First-principles data

TaMoSe3Te (P3m1)
functional: rVV10
cell volume per atom: 23.3 Å^3/atom

MnZn3 (Pm-3m)
functional: GGA-PBE
remark: not the ground state
Debye temperature from elastic constants: 341.2 K

HfTa2C3 (Immm), ε_biax = -1.5% in the (001) plane
functional: PW91
N(E) within ~0.2 eV of EF: 0.282 states/eV per atom
ΔE vs. the undeformed cell: 11.04 meV/atom
average in-plane stress (σxx + σyy)/2 (tensile > 0): -10.24 GPa

InGaAl2N4 (Cm), ε_biax = +2% in the (001) plane
functional: GGA-PBEsol
first-shell Al bond distance (max.): 1.987 Å
ε⊥ (normal to the (001) plane): -1.609 %

L21 Ru2HfSn
functional: MACE-MPA-0 (machine-learned potential)
cell volume per atom: 16.4 Å^3/atom

ordered HgS0.5Se0.5 (Cm)
functional: HSE03
theoretical energy gap: 0.00 eV

WTeO6 (P4/mmm), P = 15 GPa
functional: r2SCAN meta-GGA
unit-cell edge length a: 3.708 Å
lattice constant c: 7.399 Å
volumetric mass density: 6.652 g/cm^3
average nearest-neighbor distance: 1.850 Å
d_min(O–first shell): 1.843 Å
first-shell O bond distance (max.): 1.857 Å

Ni2AlAs (Pmc21), -1% biaxial strain in the (010) plane
functional: GGA-PBE
unit-cell edge length a: 3.559 Å
lattice constant b: 5.757 Å
lattice constant c: 5.265 Å
volumetric mass density: 6.752 g/cm^3
average nearest-neighbor distance: 2.359 Å
d_min(Al–first shell): 2.398 Å

GeO2 (P6422)
functional: GGA-PBE
theoretical smallest direct gap: 2.871 eV
measured: GeO2 (rutile, P42/mnm): band gap 4.68 eV (10 K, optical absorption)

ZnGaAlO4 (Imma), -1.2% biaxial strain in the (001) plane
functional: GGA-PBEsol
unit-cell edge length a: 5.705 Å
lattice constant b: 5.779 Å
lattice constant c: 8.355 Å
volumetric mass density: 5.451 g/cm^3
average nearest-neighbor distance: 1.933 Å
d_min(Ga–first shell): 1.969 Å

Ta3VO10 (Pm), P = 20 GPa
functional: optB88-vdW+U
remark: doubtful
me*: 1.54 m_0

PbSnTe2 (R-3m)
functional: B3PW91
theoretical smallest direct gap: 0.878 eV

Cd4TeSSe2 (P3m1)
functional: GGA-PBEsol
unit-cell edge length a: 4.319 Å
lattice constant c: 28.24 Å
volumetric mass density: 5.586 g/cm^3
average nearest-neighbor distance: 2.611 Å
d_min(Cd–first shell): 2.524 Å
first-shell Cd bond distance (max.): 2.804 Å

CdZnSeTe (R3m)
functional: PET-MAD-S 1.6 (machine-learned potential)
cell volume per atom: 28.7 Å^3/atom

KAlZr2O6 (P4/mmm)
functional: GGA-PBEsol
volumetric mass density: 4.277 g/cm^3
average nearest-neighbor distance: 2.167 Å
unit-cell edge length a: 4.061 Å
lattice constant c: 8.111 Å
average Al-site bond length (12 nearest neighbors): 2.671 Å

hcp Cu (P63/mmc)
functional: RPBE
cell volume per atom: 12.5 Å^3/atom
measured: Cu (Fm-3m): volume 11.58 Å³/atom (diffraction)

Ni2AuIn3 (Cmmm), +2% uniaxial strain along [010]
functional: GGA-PBE
unit-cell edge length a: 5.590 Å
lattice constant b: 9.357 Å
lattice constant c: 4.484 Å
volumetric mass density: 9.328 g/cm^3
average nearest-neighbor distance: 2.705 Å
d_min(Au–first shell): 2.725 Å

Hg2SeTe (R3m)
functional: WC
cell volume per atom: 32.1 Å^3/atom

Ti2TaNbN4 (Pmm2)
functional: optB88-vdW
cell volume per atom: 10.2 Å^3/atom

LaRu4P12 (Im-3), -0.5% uniaxial strain along [001]
functional: r2SCAN meta-GGA
volumetric mass density: 5.765 g/cm^3
average nearest-neighbor distance: 2.353 Å
d_min(Ru–first shell): 2.358 Å
first-shell Ru bond distance (max.): 2.364 Å
average Poisson strain: 0.125 %

defect chalcopyrite ZnGa2Se4, +3% biaxial (001) strain at constant perpendicular cell length
functional: GGA-PBE
remark: without LO-TO splitting
top zone-centre optical mode: 228 1/cm
measured: unstrained ZnGa2Se4 (I-4): highest zone-centre phonon 259 cm⁻¹ (room-temperature Raman)

ordered RuGe0.5Si0.5 (P4/mmm), P = 8 GPa
functional: PET-OMat-S (machine-learned potential)
cell volume per atom: 12.9 Å^3/atom

cubic CsPbCl3
functional: GGA-PBE
cell volume per atom: 37.6 Å^3/atom
measured: volume 35.22 Å³/atom (diffraction)

CrFeCo4Ge2 (R-3m), ε_biax = +1% in the (0001) plane
functional: GGA-PBEsol
highest spin magnetic moment among all atomic sites: 2.841 μ_B
ΔE vs. the undeformed cell: 2.929 meV/atom
average in-plane stress (σxx + σyy)/2 (tensile > 0): 4.368 GPa